First-principles data

According to mBEEF, Rb2AgCuTe2 (rubidium silver copper telluride) (space group P-6m2, no. 187) (at the lattice parameters of K2AgCuTe2) has a hole effective mass mh* harmonically averaged over directions of 0.185 m₀.
At the vdW-DF-cx level, Al3As4In2P (space group Imm2, no. 44) shows a hole effective mass mh* harmonically averaged over directions of 0.184 m₀.
At the rev-vdW-DF2 level, Se (space group C2/c) (-0.5% biaxial strain in the (001) plane) shows a hole effective mass mh* harmonically averaged over directions of 0.897 m₀, a strain energy per atom of 0.203 meV/atom and an average in-plane stress (tensile positive) of -0.157 GPa. Experimentally, unstrained Se (trigonal, P3121) has a hole mass of 1.4 m_e (density-of-states).
According to GGA-PBEsol, CaPbAl2O5 (calcium lead aluminum oxide) (space group Cm, no. 8) has a hole effective mass mh* harmonically averaged over directions of 1.473 m₀ and a median photon energy of the optical transitions of 6.871 eV.
According to GGA-PBEsol, Hg2Mg4S5Se (space group P3m1, no. 156) has a hole effective mass mh* harmonically averaged over directions of 0.218 m₀.
At the PBEsol+D3 level, AgGaS2 (AGS) (space group R-3m, no. 166) (under +0.75% shear between [11-20] and [1-100]) (remark: doubtful) shows a hole effective mass mh* harmonically averaged over directions of 0.574 m₀.
At the LDA level, CH7F5N6O2S (space group P-1, no. 2) (under 3 GPa pressure) (remark: doubtful) shows a hole effective mass mh* harmonically averaged over directions of 9.325 m₀.
At the AK13 level, beta-tin(II) selenide (space group Cmcm, no. 63) ((001)-plane biaxial strain: -3%) shows a hole effective mass mh* harmonically averaged over directions of 0.145 m₀. Experiment gives unstrained SnSe (orthorhombic Pnma (layered, black-phosphorus-like)) a hole mass of 0.2 m_e (Shubnikov-de Haas oscillations).
At the LDA level, C26H18N4Ni (space group Cmc21, no. 36) (under 4.5 GPa pressure) shows a hole effective mass mh* harmonically averaged over directions of 1.659 m₀.
At the LDA level, Se2S (space group P1) (-2.4% biaxial strain in the (001) plane) shows a hole effective mass mh* harmonically averaged over directions of 1.045 m₀.
According to vdW-DF-C09, C6Cl4O2 (space group P21/c) has a hole effective mass mh* harmonically averaged over directions of 1.814 m₀.
At the r²SCAN+D3(BJ) level, H8Si (space group I-4m2, no. 119) (under 2 GPa pressure) shows a hole effective mass mh* harmonically averaged over directions of 1.785 m₀.